According to r2SCAN, LuSb3O6 in R-3 has a ρ of 6.59 g/cc, an energy relative to the most stable decomposition products of 112 meV atom⁻¹ and a crystal binding energy relative to isolated atoms of 4.85 eV per atom. According to r2SCAN, Ni2GeSi in P21/m has an elastic shear modulus of 80 GPa and an elastic modulus (E) of 206 GPa. According to r²SCAN+rVV10, InSb3S6 in P21/m has a net spin moment of 0.00 μB per atom. At the Boltzmann equation in the hybrid HSE06 level, Ruddlesden–Popper Ba3Zr2O7 (temperature: 300) shows an average κL at 300 K (HSE06, BTE) of 2.97 W/mK, a HSE06-BTE phonon thermal conductivity at 300 K, minimised over all directions of 1.87 W/mK, a κL anisotropy (max/min) at 300 K from the HSE06 phonon BTE of 1.89, a HSE06-BTE average phonon linewidth normalized by frequency at 300 K of 4.90 % and a proportion of lattice thermal conductivity due to interband phonon tunnelling at 300 K (Boltzmann transport, HSE06) of 14.91 %. At the r2SCAN level, the TbNi2Ir3(21-32) surface in P6/mmm (no spin) shows a work function φ of 4.47 eV. At the phonons at Γ and the response to a field (r²SCAN) level, Ta2Ni3S8 in Pbam shows a static dielectric constant used in AMSET of 14.1 and an effective polar optical phonon energy ħω_po of 24 meV. Experiment gives Li5AlO4 (phase not stated) a density of 2.22 g/cm³. At the HSE06 level, Li5AlO4 in Pmmn shows a calculated direct band gap of 6.82 eV, a ρ of 2.27 g/cc and an energy relative to the most stable decomposition products of -20 meV atom⁻¹. According to r²SCAN+rVV10, Sr2YNbO6 in Fm-3m has an incompressibility of 154 GPa. According to r2SCAN, TlUO2(HSeO3)(SeO3) in P21/c has an incompressibility of 23 GPa. When MgGeO3 (R-3) is measured, the volume is 9.67 Å³/atom (diffraction). According to HSE06, ilmenite-type MgGeO3 has a volume per atom of 9.7 Å3/atom. At the the bands' velocities (r²SCAN, with PBEsol's spin-orbit correction) level, ordered TiSn1.5Si0.5 in Pmma shows a plasma frequency (r2SCAN, with any SOC correction) of 2.37 eV. According to r2SCAN, the V-phase Ti4Ni4Si7(100) surface (no spin) has a surface energy of 1.98 J/m². At the r2SCAN level, Nb3In in Pm-3n shows a Fermi velocity (RMS average) of 2.68 10⁵ m/s, a plasma frequency ωp along a of 4.13 eV, a plasma frequency along the b axis of 4.13 eV and a plasma frequency along the c axis of 4.13 eV. At the Boltzmann equation in r²SCAN, with Sb's mass set to 74.9 level, Mg2Ge2Sb3P in C2 (temperature: 300, mass of: Sb, mass: 74.9) shows a relative coherence contribution to the lattice thermal conductivity at 300 K (BTE, r2SCAN, one element's mass changed) of 0.83 %, a Γ_4ph/Γ_total of heat-carrying phonons at 300 K (r2SCAN, BTE, mass of one element changed) of 9.5 %, a Λ50 at 300 K (phonon BTE, r2SCAN, mass of one element changed) of 140.0 nm, an a-axis lattice thermal conductivity κ_lat at 300 K with mass substitution on one element (r2SCAN, phonon BTE) of 9.18 W/mK, a b-direction κph at 300 K from the Peierls–Boltzmann equation at the r²SCAN level, with one element assigned a different atomic mass of 8.95 W/mK and a lattice thermal conductivity along the c axis at 300 K (BTE, r2SCAN, one element's mass modified) of 8.23 W/mK. At the r²SCAN's bands fitted to HSE06's (with spin-orbit coupling) level, ordered Mg0.5Cd0.5Te in P-4m2 shows a band-gap energy of the bands employed, from HSE06 with spin-orbit coupling (SOC) of 2.02 eV. At the r²SCANh level, ZnBe2Te3 in Cc shows a calculated direct band gap of 3.26 eV, a calculated energy gap including spin-orbit interaction of 2.58 eV, a ρ of 5.29 g/cc and an energy relative to the most stable decomposition products of 11 meV atom⁻¹. According to r2SCAN, ThIr2Si2 in P4/nmm has a ΔEf of -1.16 eV per atom. According to r2SCAN, Cd2MnTe3 in Imm2 has an elastic shear modulus of 14 GPa and an elastic modulus (E) of 37 GPa. At the r2SCAN level, ScIrO4 in P2/c shows a net spin moment of 0.00 μB per atom. According to Boltzmann equation in r²SCAN, Sc3CrO6 in R-3 has an off-diagonal fraction κOD/κL at 300 K (BTE, r2SCAN) of 3.70 % and a r2SCAN average phonon linewidth-to-frequency ratio at 300 K of 0.9 %. According to HSE06 without dispersion (on r²SCAN+D3's structures), CdI2-type SiS2 (scheme: MBD, parts: layers) has a HSE06 exfoliation energy without dispersion correction of -3.2 meV Å⁻². According to r²SCAN+rVV10, for one domain at 0 K, In2TeS2 in I41md has an absolute value of the piezoelectric charge constant d33 along the c axis of 8.4 pC/N. According to r2SCAN, Pd8Ge2Si in C2/m has a volume per atom of 14.9 Å3/atom. According to r2SCAN, RbAu4Zn4 in I4/m has a ratio of the two largest principal plasma energies (smaller/larger) of 0.62, an integrated solar absorptance A_sol of an optically flat surface of 28 %, a visible light transmission (VLT) at 200 nm film thickness of 0.00 %, a LSPR quality factor −ε′/ε″ (λ = 555 nm) of 1.73, a 555 nm reflectivity of 66 % and a reflectance contrast between polarisations at 555 nm of 31 points. At the r2SCAN level, SrGa2Te4 in Cccm shows an electronic part of the relative permittivity at the r²SCAN level of 8.13. According to PBEsol, with HSE06's band energies, β-InSe in P63/mmc has a weighted electron mobility μ(m*_DOS/me)^(3/2) of 49 cm2/V·s and a μe ∥ c in a uniaxial crystal of 1600 cm2/V·s. According to Boltzmann equation in r²SCAN, Al2TeS2 in Cc (temperature: 300) has an orientationally averaged κ_lat at 300 K from r2SCAN of 3.65 W/mK, a lattice contribution to the thermal conductivity along the least conducting axis at 300 K, calculated by solving the BTE with the r²SCAN functional of 2.86 W/mK, a lattice thermal conductivity anisotropy ratio κ_max/κ_min at 300 K (BTE, r2SCAN) of 1.79, an average relative linewidth ⟨Γ/ω⟩ at 300 K from the r2SCAN phonon Boltzmann equation of 1.06 % and an off-diagonal fraction κOD/κL at 300 K (BTE, r2SCAN) of 2.81 %. At the Boltzmann equation in r²SCAN+rVV10 level, CuInSeS in I212121 shows a wave-like tunneling fraction of the lattice thermal conductivity at 300 K from r2SCAN with van der Waals corrections of 1.55 %, a lattice thermal conductivity anisotropy ratio κ_max/κ_min at 300 K (BTE, r2SCAN) of 1.09, a lattice contribution to the thermal conductivity along the least conducting axis at 300 K, calculated by solving the BTE with the r²SCAN functional of 6.46 W/mK, a mean relative phonon linewidth at 300 K (dispersion-corrected r2SCAN) of 2.9 % and a BTE-calculated mean phonon thermal conductivity κph at 300 K using the r²SCAN functional of 6.78 W/mK. According to isotropic Eliashberg theory in r²SCAN, Ag5Al6 in C2/m has a Tc from the isotropic Eliashberg equations using r2SCAN with any SOC correction applied of 0.2 K. According to r²SCAN+rVV10, LaNbSi in P4/nmm has a largest local moment of 0.10 μB, a saturation magnetic polarisation Js of 0.00 T, an absolute DOS spin polarization at EF of 0.00 % and an energy of the lowest non-ferromagnetic order relative to the ferromagnetic state of -7 meV per magnetic atom. At the Boltzmann equation in r²SCAN+U+rVV10 level, YMoO3 in Pnma shows a proportion of κ_lat due to intermode phonon tunnelling at 300 K (Boltzmann transport, r²SCAN+U) of 27.00 % and a mean relative phonon linewidth at 300 K (BTE, r2SCAN+U) of 5.20 %. According to rev-vdW-DF2, RbNaO in P4/nmm has a volume per atom of 18.0 Å3/atom.